With GGA-PBEsol, we obtain for alpha-PbF2 an average volume per atom of 15.7 A^3/atom. As measured, it has a volume of 15.91 Å³/atom (diffraction).

Calculations on Co2ZrSi2 (space group I4/mmm) (under biaxial strain of -3% in the (110) plane) with r²SCAN yield an average volume per atom of 12.7 A^3/atom.

With GGA-PBEsol, we obtain for MgNb3 (space group Fm-3m) an average volume per atom of 17.9 A^3/atom.

With GGA-PBEsol, we obtain for Co4NiGe10 (space group I4/mmm) an average volume per atom of 14.6 A^3/atom.

Calculations on ZrNbN2 (space group P4/mmm) with rVV10 yield an average volume per atom of 11.7 A^3/atom.

With GGA-PBE, we obtain for Co3PdPt2 (space group P3m1) an average volume per atom of 13.5 A^3/atom.

Calculations on MnFe2Pt4Ni5 (space group Pmm2) (uniaxial [100] strain of +3%) with GGA-PBEsol yield an average volume per atom of 12.5 A^3/atom.

Calculations on Al2PAs (space group P-4m2) with GGA-PBEsol yield an average volume per atom of 21.7 A^3/atom.

With LDA, we obtain for ZrGeO4 (space group I-4m2) (under biaxial strain of -1.5% in the (110) plane) an average volume per atom of 12.0 A^3/atom. Measurements on unstrained ZrGeO4 (I41/a) find a volume of 10.41 Å³/atom (diffraction).

With PET-OMAD-S (machine-learned potential), we obtain for In3Sn (space group Cmmm) (under biaxial strain of +0.75% in the (010) plane) (remark: doubtful: it relaxed to a cell whose proportions differ from the given one's by over 8%) an average volume per atom of 25.8 A^3/atom.

Calculations on ZrTi3Si3Ge (space group Pm) (under biaxial strain of +0.75% in the (010) plane) with PET-OMAD-S (machine-learned potential) yield an average volume per atom of 15.7 A^3/atom.

With SevenNet-0 (machine-learned potential), we obtain for layered perovskite Sr2MoO4 an average volume per atom of 15.0 A^3/atom.

With GGA-PBEsol, we obtain for Al3PAs2 (space group I-4m2) an average volume per atom of 22.1 A^3/atom.

With GGA-PBEsol, we obtain for SnGe6Si3 (space group Cm) (+2.4% uniaxial strain along [100]) an average volume per atom of 23.3 A^3/atom.

Calculations on Si3CGe2 (space group Imm2) (+3% biaxial strain in the (001) plane) with GGA-PBEsol yield an average volume per atom of 17.5 A^3/atom.

Calculations on Al8Se5S3 (space group Cm) with PBE+D3(BJ) yield an average volume per atom of 23.5 A^3/atom.

Calculations on Cs6NiO4 (space group P63mc) with PBE+U yield an average volume per atom of 29.8 A^3/atom.

Calculations on Li2Sc2SiGe3O12 (space group P1) with GGA-PBE yield an average volume per atom of 12.3 A^3/atom.

Calculations on columbite-type SnO2 with SevenNet-l3i5 (machine-learned potential) yield an average volume per atom of 12.4 A^3/atom. Experimentally, SnO2 (P42/mnm) has a volume of 11.91 Å³/atom (diffraction).

With SevenNet-l3i5 (machine-learned potential), we obtain for O3-type NaCrO2 (remark: not the ground state) an average volume per atom of 10.7 A^3/atom.

With MACE-MPA-0 (machine-learned potential), we obtain for Pd4Ni3 (space group R-3m) (+2% biaxial strain in the (0001) plane) an average volume per atom of 14.0 A^3/atom.

Calculations on tetragonal PbTiO3 (space group P4mm) with RPBE+U (remark: doubtful: it relaxed to a cell whose proportions differ from the given one's by over 8%) yield an average volume per atom of 15.1 A^3/atom. As measured, it has a volume of 12.68 Å³/atom (298 K, diffraction).

With GGA-PBE, we obtain for TaTiN2 (space group P-6) an average volume per atom of 11.0 A^3/atom.

Calculations on Ge2SSe (space group R-3m) with PW91 yield an average volume per atom of 22.0 A^3/atom.